Ti2TaAl9 in C2/m by HSE06 -> density of states N(E) averaged over approximately E_F ± 0.4 eV 0.269 states/eV per atom
Ti2Ni2Sn (100) surface in P42/mnm, 10.1 Å thin film by r2SCAN -> WF 3.82 eV
delta-TiCu by vdW-DF-cx -> elastic stiffness c33 184.8 GPa, elastic stiffness c44 85.66 GPa, VRH Poisson's ratio 0.412; vs experimental value: TiCu (amorphous): Poisson's ratio 0.36 (293 K)
4H-NbSe2, P at the Se position (P_Se) (site 1 of 4), 1/24 substitution by LDA -> density of states N(E) averaged over approximately E_F ± 0.4 eV 0.742 states/eV per atom
Ti3WIr2, (110) thin film, ~9 Å thick ({110} of the parent cubic lattice), outermost Ir replaced by Rh by r2SCAN -> density of states N(E) averaged over approximately E_F ± 0.2 eV 0.863 states/eV per atom
BaCu2Se2 in P-3m1, (11-20) surface, 8.3 Å film by PBEsol+D3 -> calculated minimum direct band gap 0.642 eV; vs experimental value: bulk BaCu2Se2 (Pnma): band gap 1.8 eV (powder, 295 K, diffuse reflectance)
Cs2CaClI3 (010) surface in Immm, 12.1 Å thin film by r2SCAN -> E_surf 0.14 J m-2
Cd4HgO5 in C2/m, Cl substituting for O (next to 6 Cd), 1 in 15 by v2-sregTM -> density of states N(E) averaged over approximately E_F ± 0.4 eV 0.046 states/eV per atom
W2MoVO8 (010) surface in Cmmm, 3.4 Å thin film by r2SCAN (remark: doubtful) -> net spin moment 0.48 μ_B/atom
TaNb6Co6 (10-11) surface in R-3m, 8.4 Å thin film by PBEsol -> E_surf 3.11 J m-2
Mg2Au3Ag4 in C2/m by r2SCAN -> enthalpy of formation -0.28 eV per atom
Fe5Si3 in P63/mcm, Al substituting for Fe (15-fold site), 1 in 20 by PBEsol -> density of states N(E) averaged over approximately E_F ± 0.4 eV 0.843 states/eV per atom, spin polarisation near the Fermi level -29.27 %, largest atomic spin magnetic moment 1.773 μB